Computed values

Q: What does DFT (PBEsol) give for BeS2Zn (P-4m2, #115) (remark: doubtful: two programs disagree under PBEsol)?
A: The κ_l,avg (300 K) is 29.41 W/(m·K) and the directionally averaged lattice thermal conductivity at room temperature without isotope scattering is 32.60 W/(m·K).

Task: estimate the hybrid DFT (HSE06) result for Ga2InNSb2 (Cm, #8).
Answer: N(E) within ~0.2 eV of E_F 0.088 states/eV per atom

Q: What does DFT (PBEsol) give for BaLa2O4 (Fd-3m)?
A: The average electron effective mass is 0.49 mₑ.

Q: What does rev-vdW-DF2 give for PbTe (P63/mmc) (+2.4% biaxial strain in the (11-20) plane)?
A: The volume is 37.4 Å^3/atom.
Measurements on unstrained PbTe (Fm-3m) find a volume of 33.90 Å³/atom (diffraction).

Q: What does PBEsol+D3 give for BeZn2SeTe2 (P3m1)?
A: The volume is 23.4 Å^3/atom.

Task: estimate the HSE12s result for ZnMoN2 (P63/mmc).
Answer: calculated band-gap energy 0.93 eV

Q: What does DFT (r2SCAN) give for MnP-type SV (+1.5% [001]/[100] shear strain) (remark: without LO-TO splitting)?
A: The ω_max(Γ) is 412 1/cm.

Task: estimate the MACE-MPA-0 (machine-learned potential) result for AsNNb3 (Pm-3m, #221).
Answer: longitudinal wave velocity of the polycrystalline aggregate 6.171 km s⁻¹, shear sound speed (polycrystalline) 2.055 km s⁻¹ and θ_D^el 280.1 K